Simulation summary

- NbSnS2Se2 (space group P-3m1): rVV10 density of states N(E) averaged over approximately E$_{F}$ ± 0.2 eV 0.412 states/eV per atom, isotropic shear modulus μ (Hill approximation) 24.57 GPa, Young's modulus (Voigt–Reuss–Hill average) 61.50 GPa, elastic modulus C$_{11}$ 120.8 GPa, elastic modulus C$_{12}$ 32.57 GPa, elastic modulus C$_{13}$ 17.41 GPa
- calcium zinc aluminum silicide (CaZn$_{2}$AlSi) (space group Imm2, orthorhombic): r2SCAN-L density of states N(E) averaged over approximately E$_{F}$ ± 0.2 eV 0.201 states/eV per atom
- Mn-Co-Pt-Al compound MnCoPtAl (space group F$\bar{4}$3m, cubic): MS0 density of states N(E) averaged over approximately E$_{F}$ ± 0.2 eV 0.224 states/eV per atom, mean carrier speed at the Fermi energy 7.256 10⁵ m/s, electron spin polarization in an energy window around E$_{F}$ 84.92 %, maximum site-projected spin moment 3.514 μB
- ordered Al$_{0.8}$Ga$_{0.2}$ (space group I4/m, tetragonal), on the lattice of Al4Si: r2SCAN meta-GGA density of states N(E) averaged over approximately E$_{F}$ ± 0.2 eV 0.338 states/eV per atom
- Ag1 Br1 Cl1 (space group P2$_{1}$/m, monoclinic): rVV10+SOC density of states N(E) averaged over approximately E$_{F}$ ± 0.2 eV 0.700 states/eV per atom
- Cd-Cu-Zn compound CdCu$_{2}$Zn$_{4}$ (space group I4/mmm, tetragonal): r2SCAN meta-GGA (remark: doubtful: the k-mesh, or the interpolation on it, may be too coarse) density of states N(E) averaged over approximately E$_{F}$ ± 0.2 eV 0.280 states/eV per atom
- HfIrCuIn (space group F-43m): DFT-LDA density of states N(E) averaged over approximately E$_{F}$ ± 0.2 eV 0.599 states/eV per atom, mean carrier speed at the Fermi energy 4.432 10⁵ m/s
- Ru4GeSi (space group P4/mmm): HSE06 hybrid DFT density of states N(E) averaged over approximately E$_{F}$ ± 0.2 eV 0.907 states/eV per atom
- A15 Zr3Sn (space group Pm-3n): HSE06 hybrid DFT density of states N(E) averaged over approximately E$_{F}$ ± 0.2 eV 1.162 states/eV per atom
- Lu3N2 (space group P-3m1): HSE06 hybrid DFT density of states N(E) averaged over approximately E$_{F}$ ± 0.2 eV 0.246 states/eV per atom
- FeB (space group Cmcm), +2.4% biaxial strain in the (001) plane: HSE06 hybrid DFT (remark: doubtful: the cells may be in different spin or electronic states, so their differences needn't come from the stated change) density of states N(E) averaged over approximately E$_{F}$ ± 0.2 eV 0.206 states/eV per atom, electron spin polarization in an energy window around E$_{F}$ -24.45 %, maximum site-projected spin moment 3.051 μB, strain energy per atom -0.052 meV/atom, mean in-plane stress (negative in compression) 6.039 GPa [experimental value: unstrained FeB (Pnma): ordered moment = 1.1 μB (for Fe, 4 K, magnetisation)]
- hafnium niobium tantalum carbide (HfNbTa$_{2}$C$_{4}$) (space group P2/m, monoclinic): optB86b-vdW density of states N(E) averaged over approximately E$_{F}$ ± 0.2 eV 0.330 states/eV per atom
- Ti-Ta-Cu compound Ti$_{2}$TaCu$_{6}$ (space group P6/mmm, hexagonal): mBEEF density of states N(E) averaged over approximately E$_{F}$ ± 0.2 eV 0.479 states/eV per atom
- Zn2Al (space group Fm-3m): optB88-vdW density of states N(E) averaged over approximately E$_{F}$ ± 0.2 eV 0.343 states/eV per atom, mean carrier speed at the Fermi energy 12.27 10⁵ m/s
- Y-Ti-Cu compound YTiCu (space group P4/nmm, tetragonal), on the lattice of YScCu: DFT (PBEsol) density of states N(E) averaged over approximately E$_{F}$ ± 0.2 eV 1.022 states/eV per atom, electron spin polarization in an energy window around E$_{F}$ 8.47 %, maximum site-projected spin moment 0.191 μB
- Mg-Pt-Ni compound MgPt$_{2}$Ni (space group Cmmm, orthorhombic): r2SCAN+SOC density of states N(E) averaged over approximately E$_{F}$ ± 0.2 eV 0.640 states/eV per atom, maximum site-projected spin moment 0.829 μB, largest orbital moment magnitude on any atom 0.035 μB